DFT results

Formula, Space group, System, Functional, Remark, Computed band gap [eV], lab value
SnGeS2Se2, Cm, "sheet, 1 layer", DFT (LDA), -, 0.45, -
Ti4MnIr, -, "(110) film, about 8 Å thick, with Pt for the outermost Ir", HISS, -, 0.00, -
Fe5Pt5Pd2, -, "(100) slab, approximately 12 Å thick, indexed in the ordered unit cell, with Co on the outermost Fe sites", DFT-HSE06, -, 0.00, -
LaNiIn, "P-62m, #189", "(10-10)-oriented surface, thickness t = 6.4 Å", DFT-HSE06, -, 0.00, -
Co2Rh3NiAl6, "Immm, #71", -, DFT-HSE06, -, 0.00, -
Pb5CdS6, P-3m1, "(10-10) surface, 7.1 Å film", DFT-HSE06, -, 1.56, -
SrIn2SnO6, -, "(11-20) film, about 11 Å thick (on the ordered crystal's own axes), with S for the outermost O", WC, -, 1.64, -
IrRh2CoAl4, R-3m, -, DFT (LDA), -, 0.00, -
Pb4SnS4Se, "Cm, #8", -, HSE03, -, 0.53, -
K2Ti2O5, C2/m, "(010) surface, 5.7 Å film", DFT-PBEsol, -, 3.67, -
CoSb2O6, P-31m, -, DFT-HSE06, not the ground state, 3.04, "CoSb2O6 (P42/mnm): optical gap = 1.82 eV (powder, UV-visible spectroscopy)"
MnCo4Ni4, -, "(100) slab, ca. 11 Å thick, in the ordered crystal's own setting", DFT-HSE06, -, 0.00, -
Pd3Zn2O8, C2/m, "(100) surface, 9.4 Å film", HISS, -, 3.90, -
Au, "Im-3m, #229", "(311)-oriented surface, thickness t = 12.2 Å", DFT-HSE06, -, 0.00, "bulk Au (phase not stated): band gap = 0 eV (a metal, no gap)"
Sc2CF2, "R-3m, #166", "atomically thin sheet, 3-layer slab", HSE12, -, 2.21, -
ScPt, -, "(110) film, about 14 Å thick, with Pd for the outermost Pt", DFT-HSE06, -, 0.00, -